DFT results

Ti2Pt2Cu2InAl in P-4m2; hybrid DFT (HSE06); mean density of states in a window of roughly ±0.2 eV centred on EF: 0.232 states/eV per atom
isoferroplatinum (FePt3), +0.8% biaxial strain in the (001) plane; hybrid DFT (HSE06) (remark: not the ground state); mean density of states in a window of roughly ±0.2 eV centred on EF: 0.338 states/eV per atom; spin polarisation near the Fermi level: -22.09 %; maximum local spin moment: 3.859 Bohr magnetons; energy difference ΔE with respect to the unstrained lattice: 1.966 meV per atom; mean in-plane stress (negative in compression): 2.522 GPa [experiment: unstrained FePt3 (Pm-3m): ordered moment 3.3 μB (for Fe, neutron diffraction)]
Hg2SnPbAs4 in I-42m, on the lattice of Hg2SnGeAs4; AM05; mean density of states in a window of roughly ±0.2 eV centred on EF: 0.138 states/eV per atom
Sc2HfN in Immm, +2.4% biaxial strain in the (001) plane, other dimensions held; DFT (PBEsol); mean density of states in a window of roughly ±0.2 eV centred on EF: 0.848 states/eV per atom; average Fermi velocity: 2.686 10⁵ m/s; energy difference ΔE with respect to the unstrained lattice: 18.80 meV per atom; mean in-plane stress (negative in compression): 6.711 GPa
AuCu I; HSEsol; mean density of states in a window of roughly ±0.2 eV centred on EF: 0.203 states/eV per atom; average Fermi velocity: 12.16 10⁵ m/s
Ti2CoIr2CuGa2 in P-4m2; MGGAC; mean density of states in a window of roughly ±0.2 eV centred on EF: 0.546 states/eV per atom; spin polarisation near the Fermi level: 33.46 %; maximum local spin moment: 1.541 Bohr magnetons
TaRu4Al3 in P4/mmm; hybrid DFT (HSE06); mean density of states in a window of roughly ±0.2 eV centred on EF: 0.296 states/eV per atom
Ni4Ag in R-3m, on the lattice of Pd4Ag; HISS; mean density of states in a window of roughly ±0.2 eV centred on EF: 0.433 states/eV per atom; spin polarisation near the Fermi level: -47.13 %; maximum local spin moment: 1.291 Bohr magnetons
Ru4RhAg in P-6m2; LDA (VWN); mean density of states in a window of roughly ±0.2 eV centred on EF: 1.036 states/eV per atom
Ga2AlPBi2 in Imm2; OFR2; mean density of states in a window of roughly ±0.2 eV centred on EF: 0.041 states/eV per atom
Pb5C4Ge in Cm; hybrid DFT (HSE06); mean density of states in a window of roughly ±0.2 eV centred on EF: 0.100 states/eV per atom
MgMoRh2 in P4/mmm; TM; mean density of states in a window of roughly ±0.2 eV centred on EF: 0.698 states/eV per atom
NbAu5 in Cmmm, -0.8% uniaxial strain along [001]; DFT (PBEsol); mean density of states in a window of roughly ±0.2 eV centred on EF: 0.857 states/eV per atom; energy difference ΔE with respect to the unstrained lattice: 0.081 meV per atom; axial stress under uniaxial loading (tensile positive): -0.415 GPa
SrFe2SiP in I4mm, on the lattice of CaFe2SiP; hybrid DFT (HSE06); mean density of states in a window of roughly ±0.2 eV centred on EF: 0.327 states/eV per atom
AlSc3Ru2 in P4/mmm, on the lattice of MgSc3Ru2; vdW-DF2; mean density of states in a window of roughly ±0.2 eV centred on EF: 0.567 states/eV per atom
Ta2Ti2CN3 in P3m1, on the lattice of Ta2W2CN3; hybrid DFT (HSE06); mean density of states in a window of roughly ±0.2 eV centred on EF: 0.210 states/eV per atom; spin polarisation near the Fermi level: 55.77 %; maximum local spin moment: 0.621 Bohr magnetons
ordered Sn0.5Ge0.5 in Pmna, +1% uniaxial strain along [010]; hybrid DFT (HSE06) (remark: doubtful: the k-mesh, or the interpolation on it, may be too coarse); mean density of states in a window of roughly ±0.2 eV centred on EF: 0.032 states/eV per atom
RbSrMg4 in F-43m, on the lattice of BaSrMg4; DFT (LDA) (remark: doubtful); mean density of states in a window of roughly ±0.2 eV centred on EF: 0.799 states/eV per atom
Y2AsTe in R3m, on the lattice of Sc2AsTe; hybrid DFT (HSE06); mean density of states in a window of roughly ±0.2 eV centred on EF: 0.396 states/eV per atom; average Fermi velocity: 4.915 10⁵ m/s
PbSi4C in Imm2, -1.2% uniaxial strain along [010]; DFT (LDA); mean density of states in a window of roughly ±0.2 eV centred on EF: 0.283 states/eV per atom; energy difference ΔE with respect to the unstrained lattice: 1.106 meV per atom; axial stress under uniaxial loading (tensile positive): -1.475 GPa
Nb3CoMo4 in P4/mmm; HISS; mean density of states in a window of roughly ±0.2 eV centred on EF: 0.432 states/eV per atom; spin polarisation near the Fermi level: 7.08 %; maximum local spin moment: 2.085 Bohr magnetons
Cu2ZrP2 in P-3m1; MS2; mean density of states in a window of roughly ±0.2 eV centred on EF: 0.131 states/eV per atom
Y4AuZn in P4/mmm; rSCAN; mean density of states in a window of roughly ±0.2 eV centred on EF: 1.298 states/eV per atom
Ba3SnO4 in I4/mmm; GAM; mean density of states in a window of roughly ±0.2 eV centred on EF: 0.447 states/eV per atom
YPdCu4 in R3m; hybrid DFT (HSE06) (remark: doubtful: the average over energy may be far from the value at the Fermi level itself, and can even change the other way); mean density of states in a window of roughly ±0.2 eV centred on EF: 0.480 states/eV per atom
PdPtBr6 in R-3; hybrid DFT (HSE06); mean density of states in a window of roughly ±0.2 eV centred on EF: 0.622 states/eV per atom
Pd3In in Pm-3m, -0.75% biaxial strain in the (111) plane; DFT (LDA); mean density of states in a window of roughly ±0.2 eV centred on EF: 0.800 states/eV per atom; average Fermi velocity: 3.629 10⁵ m/s; energy difference ΔE with respect to the unstrained lattice: 1.699 meV per atom; mean in-plane stress (negative in compression): -2.447 GPa
Sr2InSi in Amm2; DFT (LDA); mean density of states in a window of roughly ±0.2 eV centred on EF: 0.384 states/eV per atom; average Fermi velocity: 3.416 10⁵ m/s
CuSnS3 in R-3; r2SCAN+D3(BJ); mean density of states in a window of roughly ±0.2 eV centred on EF: 0.646 states/eV per atom
Y2Ir2Ga in Immm; DFT (LDA); mean density of states in a window of roughly ±0.2 eV centred on EF: 0.562 states/eV per atom
Ag2GaAl2 in P2/m; mBEEF; mean density of states in a window of roughly ±0.2 eV centred on EF: 0.342 states/eV per atom
Nb3In in P4/mmm; DFT (LDA); mean density of states in a window of roughly ±0.2 eV centred on EF: 0.616 states/eV per atom